Computed values

| compound | symmetry | expt. | theory | V/N [Å3/atom] |
|---|---|---|---|---|
| In31LuS16Se32 | #8 | - | HSEsol | 33.1 |
| zircon-type BNbO4 | - | volume = 8.81 Å³/atom (diffraction) | r2SCAN+rVV10 | 8.8 |
| NbTa2Te6 | #162 | - | vdW-DF3-opt2 | 26.5 |
| In2OY6 | #225 | - | r2SCAN+rVV10 | 25.0 |
| CaPbTeO6 | P312 | - | r2SCAN+rVV10 | 13.8 |
| BMgNaO3 | #15 | volume = 10.02 Å³/atom (295 K, diffraction) | HSE06 | 10.0 |
| neodymium iridate | #227 | - | r2SCAN | 12.8 |
| Sr3HgO | Pm-3m | - | r2SCAN+rVV10 | 27.0 |